Pb4Sn3Te7 (space group C2/m), +1% uniaxial strain along [100] by PBE -> lattice constant a 20.23 Å, lattice constant b 4.593 Å, lattice constant c 11.24 Å, density 7.124 g/cm³, mean distance to the nearest neighbour 3.238 Å, shortest distance from Te to its first shell of neighbours 3.216 Å
WTeMo2O12 (space group P4), -2.25% biaxial strain in the (100) plane by r2SCAN -> volume 12.7 Å³/atom
TiO2 (space group Fd-3m) by PBEsol -> static dielectric constant 7.1 [experiment: TiO2 (phase not stated): static permittivity 100 (typical value)]
WSeTe (space group P63mc) by r2SCAN+D3(BJ)-ATM -> lowest optical phonon at the zone centre (negative if imaginary) 20.81 cm⁻¹, mean electronic relative permittivity 13.15
Y2AlSi2 (space group Immm), +1.5% uniaxial strain along [010] by r2SCAN -> lattice constant a 4.059 Å, lattice constant b 5.784 Å, lattice constant c 8.722 Å, density 4.233 g/cm³, mean distance to the nearest neighbour 2.695 Å, shortest distance from Al to its first shell of neighbours 2.635 Å [experiment: Y2AlSi2 (Immm): a = 4.05, b = 5.748, c = 8.663 Å (single crystal, single-crystal X-ray diffraction, on the paper's own axes)]
rhombohedral LaGaO3, +0.75% biaxial strain in the (0001) plane by PBEsol -> lattice constant a 5.568 Å, lattice constant c 13.21 Å, density 7.211 g/cm³, mean distance to the nearest neighbour 2.069 Å, shortest distance from Ga to its first shell of neighbours 1.985 Å, longest distance from Ga to its first shell of neighbours 1.985 Å [experiment: unstrained LaGaO3 (high-temperature, LaAlO3 type, R-3c): a = 5.579, c = 13.54 Å (high-temperature phase, hexagonal axes); unstrained LaGaO3 (perovskite, Pnma): density 7.208 g/cm³ (from unit-cell volume)]
MnCrGaO4 (space group Imma) by r2SCAN -> magnetic moment 1.14 μB/atom
SrPd2Ge2 (space group I4/mmm) by MS2 -> density of states within about 0.2 eV of the Fermi level 0.538 states/eV per atom